Computed values

AM05 predicts that Au3Tm (Pmmn) has an a-axis lattice constant of 4.921 Å, a lattice parameter b of 5.958 Å and a c of 5.062 Å. In the lab, it shows a = 5.068, b = 6.03, c = 4.93 Å (diffraction, on the paper's own axes).

revPBE+D3 predicts that ferroelectric strontium bismuth niobate (remark: the highest of several in any direction) has an ωLO(Γ) of 864 cm⁻¹.